First-principles data

Crystal; Space group; Case; Theory; Volume [Å³/atom]; experimental value
hexagonal ordered Si0.5Sn0.5; P-6m2; -2.4% equibiaxial strain in (0001); DFT (LDA); 25.2; -
2H-aluminum nitride; -; ε_[11-20] = +3%, uniaxial; DFT-PBE; 10.8; unstrained AlN (P63mc): volume = 10.43 Å³/atom (diffraction)
WP; P-6m2; -; DFT (LDA); 14.0; WP (Pnma): volume = 14.39 Å³/atom (diffraction)
cubic B3InN4; P-43m; +0.75% equibiaxial strain in (001); DFT-PBEsol; 8.0; -
cubic titanium niobium nitride Ti3NbN4; Pm-3m; -; GFN1-xTB (tight binding); 8.5; -
rock-salt YS; Fm-3m; at 1 GPa; PET-OMAD-S (machine-learned potential); 20.1; YS (Fm-3m) at ambient pressure: volume = 20.65 Å³/atom (diffraction)
chalcopyrite cadmium silicon arsenide; -; -; PET-OMAD-S (machine-learned potential); 23.7; -
wurtzite MgSe; P63mc; at 4.5 GPa; DFT-PBE; 25.2; -
Ni3Sn2Te2; R-3m; -; DFT-r2SCAN; 19.3; -
tetragonal ordered Mg0.5Zn0.5O; P-4m2; -2% equibiaxial strain in (100); rigid-ion Morse (force field); 11.7; -
monoclinic calcium magnesium antimonide CaMg2Sb2; C2/m; -; revTPSS; 28.4; CaMg2Sb2 (P-3m1): volume = 28.51 Å³/atom (diffraction)
tetragonal ordered Hg0.5Zn0.5Te; P-4m2; -; Stillinger-Weber (force field); 30.9; -
rorisite (CaClF); P4/nmm; -; DFT-PBE; 17.7; volume = 17.23 Å³/atom (diffraction)
WC-type molybdenum monocarbide; -; at a pressure of 10 GPa; DFT-PBEsol; 9.9; -
LiTaO3; P6322; -; DFT-PBE; 10.1; LiTaO3 (R3c): volume = 10.56 Å³/atom (diffraction)
ZB gallium arsenide; -; ε_[001] = +1.5%, uniaxial; Tersoff (force field); 22.7; unstrained GaAs (F-43m): volume = 22.59 Å³/atom (diffraction)
hexagonal molybdenum vanadium nitride MoVN2; P-6m2; -; DFT-PBE; 9.5; -
cubic C (carbon); Fd-3m; at a pressure of 20 GPa; MEAM (force field); 5.4; C (Fd-3m) at ambient pressure: volume = 5.67 Å³/atom (313 K, diffraction)
hexagonal lithium barium arsenide LiBaAs; P-6m2; -; DFT (LDA); 25.6; -
In; I4/mmm; -1.2% uniaxial strain along [100]; DFT-PBEsol; 25.6; unstrained In (I4/mmm): volume = 26.14 Å³/atom (diffraction)
tetragonal barium nickel phosphide BaNi2P2; I4/mmm; -; DFT-PBEsol; 17.7; -
rock-salt strontium oxide; Fm-3m; -; DFT-PBEsol; 16.9; volume = 14.99 Å³/atom (diffraction)
rhombohedral ZnGeN2 (zinc germanium nitride); R-3m; -0.5% equibiaxial strain in (0001); PBE+U; 9.6; unstrained ZnGeN2 (Pna21): volume = 11.40 Å³/atom (diffraction)
rock-salt rubidium iodide; -; at a pressure of 1 GPa; PET-OMAD-S (machine-learned potential); 44.9; RbI (Fm-3m) at ambient pressure: volume = 49.21 Å³/atom (diffraction)
trigonal calcium zinc antimonide CaZn2Sb2; P-3m1; -1% equibiaxial strain in (0001); DFT-PBEsol; 24.4; unstrained CaZn2Sb2 (P-3m1): volume = 25.50 Å³/atom (diffraction)
cubic ReO3; Pm-3m; at 5 GPa; DFT-PBE; 13.0; ReO3 (Pm-3m) at ambient pressure: volume = 13.02 Å³/atom (diffraction)
B1 strontium sulfide; -; -; DFT-PBEsol; 26.6; volume = 27.27 Å³/atom (diffraction)
LiMgAs; F-43m; at 10 GPa; LDA+SOC; 16.3; -
NaI; Fm-3m; at 1.5 GPa; DFT-PBEsol; 30.4; NaI (Fm-3m) at ambient pressure: volume = 33.90 Å³/atom (diffraction)
AuCu3-type In3Sc; Pm-3m; -; PET-OMAD-S (machine-learned potential); 22.0; volume = 22.18 Å³/atom (diffraction)
zinc-blende InSb; F-43m; at 2 GPa; PET-OMAD-S (machine-learned potential); 33.0; InSb (F-43m) at ambient pressure: volume = 34.12 Å³/atom (diffraction)
tetragonal HfSiO4 (hafnium silicate); I41/amd; -; DFT-PBEsol; 10.7; volume = 10.73 Å³/atom (diffraction)